Sn₄Mg₃CdO₈, atomically thin sheet by PBEsol (remark: doubtful) => electron affinity 3.49 eV
ZrO2 [P42/nmc], (100) surface, 7.2 Å film by LDA => electron affinity 3.10 eV [experimental value: ZrO2 (phase not stated): electron affinity = 2.4 eV]
CuPt-ordered In₂PAs, (112̄0) surface plane, 8.5 Å slab by HSE06@PBE => electron affinity 3.73 eV
zinc-blende GaP [F-43m], (110) surface, 7.8 Å film by PBE0@PBE => electron affinity 3.54 eV [experimental value: electron affinity = 3.45 eV (single crystal, (110) face, cleaved surface, approximate preliminary value, photoemission)]
ZrSiC₂ [P6₃mc, #186], (112̄0) surface plane, 8.2 Å slab by PBE => electron affinity 2.73 eV
InGa5As6 [P31m], (10-10) surface, 12.1 Å film by HSE06@PBE => electron affinity 3.63 eV
yttrium scandate [P3m1, #156], (112̄0) surface plane, 7.1 Å slab by PBE => electron affinity 1.65 eV
Si₂GeSn [R3m, #160], (112̄0) surface plane, 8.3 Å film with H-terminated surfaces by PBE => electron affinity 3.40 eV
SnGe [P6₃mc, #186], (101̄0) surface plane, 7.5 Å film with H-terminated surfaces by r²SCAN => electron affinity 3.60 eV
BP, (110) film, about 10 Å thick by WC => electron affinity 5.15 eV
bismuth oxytelluride [I4/mmm, #139], (101) surface plane, 7.6 Å slab by PBEsol+D3(BJ) => electron affinity 3.07 eV
indium sulfide [R3̄c, #167], (101̄1) surface plane, 5.5 Å slab by HSE06@PBE => electron affinity 4.54 eV
zirconium titanate [P2/c, #13], (010) surface plane, 11.0 Å slab by PBEsol => electron affinity 3.04 eV
wurtzite cadmium telluride [P6₃mc, #186], (101̄0) surface plane, 4.0 Å slab by LDA => electron affinity 3.90 eV [experimental value: CdTe (cubic, F-43m): electron affinity = 4.28 eV]
Al₂AsP [Pmc2₁, #26], (010) surface plane, 13.6 Å slab by HSE06@PBE => electron affinity 3.72 eV
Hg2SeTe [R3m], (11-20) surface, 9.0 Å film by HSEsol => electron affinity 4.40 eV
2H-cadmium iodide, atomically thin sheet, 4L by PBE => electron affinity 3.91 eV
Al₃Ga₃As₄Sb₂ [Cm, #8], (010) surface plane, 12.5 Å slab by r²SCAN => electron affinity 4.05 eV
beta-germanium nitride [P6₃/m, #176], (0001) surface plane, 7.7 Å slab by PBE0@PBE => electron affinity 4.26 eV
lithium niobate [C2/c, #15], (001) surface plane, 19.6 Å slab by PBE0@PBE => electron affinity 2.65 eV [experimental value: LiNbO3 (R3c): electron affinity = 1.5 eV]
ScSbSe2Te [R3m], sheet, 1 layer by HSE06 (remark: doubtful) => electron affinity 5.00 eV
Ge₇C [P3m1, #156], (112̄0) surface plane, 7.6 Å slab by PBEsol => electron affinity 4.40 eV
Mo₄SSe₇ [Cm, #8], atomically thin sheet, 1-layer slab by HSE06@PBE (remark: doubtful) => electron affinity 3.43 eV
InSe [R3m], sheet, 1 layer by PBE+D3 => electron affinity 4.32 eV [experimental value: InSe (layered, R3m): electron affinity = 4.45 eV (few layers)]